formula; symmetry; system; method; remark; theoretical minimum vertical band gap [eV]; experiment
InTeI; -; sheet, +3% uniaxial strain along a shortest lattice vector, other dimensions held; HSE06@PBE; -; 2.636; -
Mg2SnSiO6; R3; -; mBJ; -; 5.353; -
ordered Mg0.375Cd0.375Zn0.25O; No. 25; -; HSE06@PBE; -; 2.720; -
ordered CaSe0.5Te0.5; No. 187; in the Mn2SeTe lattice; LDA; doubtful: the gap is so narrow that the bands may be crossed or inverted; 0.458; -
cubic perovskite SrTiO3; -; -; WC; -; 2.199; smallest direct gap 3.75 eV (cubic perovskite, Γ-Γ)
ordered CdSn0.5Si0.25Ge0.25O3; No. 148; -; HSE06@PBE; -; 2.459; -
InGaN2; P3m1; at 6 GPa; HSE06@PBE; -; 1.346; In0.5Ga0.5N (alloy, wurtzite, P63mc): band gap 1.75 eV (film, 295 K, optical absorption)
B5P3AsSb; No. 160; -; r2SCAN; -; 1.725; -
beta-GeBr4; -; under 1 GPa; HSE06@PBE; -; 4.131; -
brannerite-type CdV2O6; No. 12; (010)-plane biaxial strain: +3%, cell clamped out of plane; revPBE; -; 2.388; -
BaO; P4/nmm; -; r2SCAN+rVV10; -; 3.954; BaO (NaCl type, Fm-3m): smallest direct gap 3.98 eV (single crystal, 2 K, direct gap at X point)
Ba3Sn2TiO9; P4/mmm; -; PBEsol; -; 1.802; -